{"compound": "Au₂CsF₇", "space_group": "#1", "method": "r2SCAN meta-GGA", "volume [Å³ per atom]": 19.2}
{"compound": "layered hexagonal aluminum nitride", "space_group": "#194", "observed": "AlN (P63mc): volume = 10.43 Å³/atom (diffraction)", "method": "HSE06 hybrid DFT", "volume [Å³ per atom]": 9.7}
{"compound": "GeSTh", "space_group": "#129", "method": "r2SCAN+rVV10", "width of the hyperbolic range of photon energy [eV]": 0.97, "chroma C*": 4, "lightness L*": 71, "redness a*": 1, "yellowness b*": 3, "least plasma energy over polarisations [eV]": 1.10}
{"compound": "BNZn₈", "space_group": "#156", "method": "r2SCAN, for the best-conducting or the mean polarisation", "energy of the lowest plasmon for the best-conducting or the mean polarisation [eV]": 1.55}
{"compound": "CaPt₂Sr", "space_group": "#38", "method": "DFT (PBEsol)", "energy of formation [eV per atom]": -0.73}
{"compound": "KTlCl2", "space_group": "Fm-3m", "method": "r2SCAN+rVV10", "lowest optical vibration at Γ [cm⁻¹]": 68, "highest vibration at Γ, with the longitudinal shift [cm⁻¹]": 192, "mean frequency of the polar vibrations [cm⁻¹]": 78}
{"compound": "B₂CNb₂", "space_group": "#166", "method": "r2SCAN+rVV10", "volume [Å³ per atom]": 10.0}
{"compound": "Zr2AsTe", "space_group": "P63/mmc", "method": "r2SCAN meta-GGA", "resistivity at 300 K [μΩ cm]": 40.2}
{"compound": "Nb₄Zr", "space_group": "#139", "method": "r2SCAN meta-GGA", "density [g/cm³]": 8.10, "cohesive energy [eV/atom]": 6.22, "states at Fermi level [per eV per atom]": 1.559}
{"compound": "half-Heusler LiMgSb", "method": "r2SCAN meta-GGA", "density [g/cm³]": 3.52, "energy above competing phases [meV/atom]": 213, "cohesive energy [eV/atom]": 2.43}
{"compound": "Cl₅CsLi₂Pb", "space_group": "#123", "method": "r2SCAN, of the electrons alone, at long wavelengths", "birefringence": 0.072, "refractive index": 1.811}
{"compound": "BaMgSn", "space_group": "#129", "method": "r2SCAN meta-GGA", "width of the hyperbolic range of photon energy [eV]": 0.00, "chroma C*": 5, "lightness L*": 77, "redness a*": 0.00, "yellowness b*": 5, "share of sunlight that a flat surface absorbs [%]": 55}